HSE06 predicts that tetragonal Cd4SnSe5 (I4/mmm, No. 139) (+1% uniaxial strain along [110]) has a density of electronic states g(E) within roughly 0.2 eV on either side of the Fermi level of 0.095 states/eV per atom, a strain energy per atom of 0.667 meV atom⁻¹ and an axial stress under uniaxial loading (tensile positive) of 0.916 GPa. PBEsol predicts that monoclinic Sb2Ti4O11 (C2/m, No. 12) has a lowest zone-center optical phonon frequency (negative if imaginary) of -128.7 cm-1, a mean electronic dielectric constant ε∞ of 6.818 and a directionally averaged long-wavelength refractive index of 2.611. PBEsol predicts that tetragonal Li4OI2 (I4/mmm, No. 139) (remark: without LO-TO splitting) has a highest phonon wavenumber at q = 0 (without LO–TO splitting) of 568 cm-1. MS0 gives WC-type MoN (P-6m2, No. 187) (+1.2% shear strain between [11-20] and [0001]) a density of electronic states g(E) within roughly 0.2 eV on either side of the Fermi level of 0.526 states/eV per atom, a mean Fermi velocity ⟨vF⟩ of 6.567 10⁵ m/s, a strain energy per atom of 0.567 meV atom⁻¹ and a σ_shear of 1.415 GPa. As measured, P (Cmce) has a volume of 19.03 Å³/atom (293 K, diffraction). r²SCAN+D3(BJ) predicts that black P has a volume per atom of 19.4 A^3/atom. LDA predicts that Ca3PbO5 (P-43m) has a hole effective mass (harmonic mean over directions) of 1.542 mₑ. mBEEF predicts that MgAgAs-type TiPtGe (-0.75% uniaxial strain along [110]) has a computed minimum direct energy gap of 1.930 eV. vdW-DF3-opt2 gives monoclinic HfSnS2Se2 (Cm, No. 8) a computed E_gap of 0.00 eV. PET-MAD-S 1.6+D3(BJ) (machine-learned potential) gives Cd2HgZnSe4 (P3m1) (remark: without LO-TO splitting) a highest phonon wavenumber at q = 0 (without LO–TO splitting) of 223 cm-1. Experiment gives NbO2 (deformed rutile, I41/a) a formation enthalpy of -188.9 kcal/mol (298.15 K, third-law analysis of data at 1177-1361 K, equilibrium with Cr). rVV10 gives NbO2 (P63/mmc) a formation energy from the elements of -2.39 eV/atom. HSE06 gives monoclinic Mg2Sc2MoWO8 (C2/m, No. 12) (remark: not the ground state) a computed E_gap of 1.83 eV. HSE06 predicts that In2SbAs (P4/mmm) has a density of electronic states g(E) within roughly 0.4 eV on either side of the Fermi level of 0.478 states/eV per atom, a Γ-point frequency of the computational cell's topmost phonon branch of 157.3 cm-1 and an InAs–InSb mixing energy (Fm-3m endmembers as reference) of 44.67 meV atom⁻¹. SevenNet-l3i5 (machine-learned potential) gives orthorhombic SrCuCrAs2 (F222, No. 22) a volume per atom of 20.4 A^3/atom. mBEEF predicts that orthorhombic Mg3HgS2Se2 (Pmm2, No. 25) has a volume per atom of 25.1 A^3/atom. r2SCAN gives tetragonal CoPd7 (I4/mmm, No. 139) (remark: without LO-TO splitting) a highest phonon wavenumber at q = 0 (without LO–TO splitting) of 220 cm-1. r²SCAN+D3(BJ)-ATM predicts that trigonal LiIrSe2 (P-3m1, No. 164) has a volume per atom of 17.8 A^3/atom.